Calculated properties

1. Ca2LaPt2PdGa3 [Amm2, #38], 9 GPa: MACE-MPA-0 (machine-learned potential) mean atomic volume 19.0 Å³ per atom
2. Sr3WS6 [C2/m, #12]: LMBJ (remark: doubtful) harmonic average of the effective mass of holes over crystal directions 1.794 m_e
3. Ga4Al3Sb4As3 [Imm2]: PET-OMat-S (machine-learned potential) lowest zone-centre optic mode frequency (negative when imaginary) 39.04 cm^-1
4. FePdNi [P-6m2]: PBEsol+DMFT largest lasting magnetic moment of any d shell in the paramagnetic regime 2.704 μ_B, maximum instantaneous local moment of a d shell 2.864 μ_B
5. Ta2Ru3CrN6 [C2/m, #12]: DFT-r2SCAN mean atomic volume 10.0 Å³ per atom
6. ZrHf4Co [P4/mmm, #123], +2.4% [001] uniaxial strain, lateral dimensions fixed: SCAN+rVV10 electronic DOS in a window of about ±0.2 eV centered on the Fermi energy 1.111 states/eV per atom
7. NaLi2AcP2 [P-3m1]: DFT-PBEsol (remark: doubtful) mean high-frequency relative permittivity 10.35, directionally averaged long-wavelength refractive index 3.216
8. Bi2Sn3Sb6 [R3m, #160]: DFT-HSE06 theoretical band-gap energy 0.00 eV
9. La3Y2GaO9 [P3m1, #156]: DFT-PBEsol effective mass of electrons 0.87 m_e
10. MnNi5Al [P4/mmm, #123]: DFT-HSE06 (remark: not the ground state; doubtful: it relaxed to a cell whose proportions differ from the given one's by over 8%) theoretical band-gap energy 0.00 eV
11. Sn3Pb3STe5 [Cm, #8]: DFT-HSE06 theoretical lowest direct bandgap 0.504 eV
12. CuAlTe2 [R3m, #160]: MACE-MPA-0 (machine-learned potential) E_f -0.31 eV atom⁻¹
13. MgZr2Pt9 [P4/mmm], +2% biaxial strain in the (110) plane: DFT-HSE06 electronic DOS in a window of about ±0.4 eV centered on the Fermi energy 0.446 states/eV per atom, total energy per atom referenced to zero strain 15.67 meV per atom, mean in-plane normal stress in the tension-positive convention 7.682 GPa
14. LaAlHfO5 [C2/c, #15]: MACE-MPA-0 (machine-learned potential) (remark: without LO-TO splitting) highest optical phonon frequency at Γ 748 cm^-1
15. ordered Mg0.25Cd0.75S [P21/m, #11]: DFT-r2SCAN mean atomic volume 19.7 Å³ per atom
16. Ni4AgCu [Amm2]: DFT-HSE06 electronic DOS in a window of about ±0.2 eV centered on the Fermi energy 0.279 states/eV per atom, spin polarisation in the vicinity of the Fermi level -5.99 %, maximum local spin moment 0.982 μ_B
17. rhombohedral S, 1.5 GPa: DFT (LDA) mean atomic volume 18.8 Å³ per atom [measured: S (R-3) at ambient pressure: volume 23.56 Å³/atom (183 K, diffraction)]
18. SrNiCoSn2 [P4/nmm, #129], biaxially strained by +0.5% in the (001) plane: CHGNet 0.3.0 (machine-learned potential) total energy per atom referenced to zero strain 0.201 meV per atom, mean in-plane normal stress in the tension-positive convention 0.324 GPa
19. ScHfPd4Si2 [Amm2, #38]: DFT-HSE06 E_f -1.02 eV atom⁻¹
20. FePt6Ni [P4/mmm, #123], (001) in-plane biaxial strain of +2%, no out-of-plane cell relaxation: SCAN+rVV10 total magnetic moment per atom 0.76 μB/atom
21. HfSnPt2S8 [P2/m, #10]: r2SCAN+rVV10 mean atomic volume 20.9 Å³ per atom
22. Lu4SiSe3 [I4/mmm, #139]: DFT (LDA) theoretical band-gap energy 0.00 eV
23. CaPt3CuB [P6/mmm, #191]: DFT-PBEsol theoretical band-gap energy 0.00 eV
24. Fe3Ir [P4/mmm]: BEEF-vdW electronic DOS in a window of about ±0.2 eV centered on the Fermi energy 0.588 states/eV per atom, mean carrier speed at the Fermi energy 3.564 10⁵ m/s, spin polarisation in the vicinity of the Fermi level -21.06 %, modulus of rigidity (Hill average) 91.93 GPa, VRH-averaged elastic modulus E 238.2 GPa, stiffness matrix element C11 333.9 GPa